Computed values

compound  symmetry  observed  functional  volume per atom [Å^3/atom]
Ca2LaNbO6  R3, no. 146  -  DFT-r2SCAN  14.4
vulcanite copper(II) telluride  -  volume 21.37 Å³/atom (diffraction)  r2SCAN+D3(BJ)  22.4